When orthorhombic HgRbCs2F5 in Ima2, orthorhombic is calculated with r2SCAN, the density is 5.12 g/cm³, the energy above competing phases is 27 meV/atom and the cohesive energy is 3.26 eV/atom.
When hexagonal magnesium silver antimonide (MgAgSb) in P-62m, hexagonal is calculated with r2SCAN, the volume is 22 Å³/atom. When MgAgSb (I-4c2) is measured, the volume is 22.27 Å³/atom (diffraction).
When A15 V3Sb is calculated with r2SCAN, the density is 7.73 g/cm³, the energy above competing phases is -70 meV/atom, the cohesive energy is 4.42 eV/atom and the states at Fermi level is 0.42 per eV per atom.
We ran r2SCAN on rhombohedral LuYbO3 in R3c, rhombohedral and found that its density is 9.62 g/cm³, its energy above competing phases is 55 meV/atom and its cohesive energy is 6.59 eV/atom.
When monoclinic Be2B2O5 in P2_1, monoclinic is calculated with r2SCAN, the net moment is 0.0 μB/atom.
When tetragonal CoNi2K2F9 in P4/nmm, tetragonal is calculated with r²SCAN+U, the energy of formation is -2.5 eV/atom.
We ran PBE on hexagonal Ta5SiC4 in P-6m2, hexagonal (spin polarisation off) and found that its density is 13.32 g/cm³, its cohesive energy is 8.22 eV/atom and its states at Fermi level is 0.35 per eV per atom.
We ran r2SCAN on rhombohedral MnBePr2O6 in R-3, rhombohedral and found that its shear modulus is 71 GPa and its Young's modulus is 190 GPa.
When Hf3Ni4Sb4 in I-42m is calculated with r2SCAN, the density is 9.59 g/cm³, the energy above competing phases is -99 meV/atom and the cohesive energy is 5.02 eV/atom.
When monoclinic Cs2GeTe3 in C2/m, monoclinic is calculated with r²SCAN+rVV10, the net moment is 0.0 μB/atom.
When orthorhombic boron thiophosphate (BPS4) in I222, orthorhombic is calculated with r2SCAN, the density is 1.98 g/cm³ and the cohesive energy is 3.93 eV/atom. In experiments on BPS4 (I222), the density is 1.98 g/cm³ (α, orthorhombic, experimental, not X-ray).
When Ba2MnO3 in C2/c is calculated with r2SCAN, the largest atomic moment is 3.60 μB, the magnetisation is 0.00 T and the lead of parallel spins over the best other order is -182 meV per magnetic atom.
We ran PBE on orthorhombic MgHPO3·H2O in Pmn2_1, orthorhombic and found that its volume is 12 Å³/atom.
When monoclinic NaSbTe2 in C2/c, monoclinic is calculated with r2SCAN, the density is 4.97 g/cm³, the energy above competing phases is -30 meV/atom and the cohesive energy is 2.58 eV/atom. Experiment gives NaSbTe2 (cubic, Fm-3m) a density of 5.24 g/cm³ (X-ray density, metastable, quenched).
We ran HSE06 on cubic RhTaGe in F-43m, cubic and found that its calculated least direct gap is 2.24 eV.
When orthorhombic iron monoantimonide (FeSb) in Cmcm, orthorhombic is calculated with r2SCAN, the largest atomic moment is 2.51 μB, the magnetisation is 0.00 T, the size of the spin polarisation at Fermi level is 0.0 % and the lead of parallel spins over the best other order is -64 meV per magnetic atom.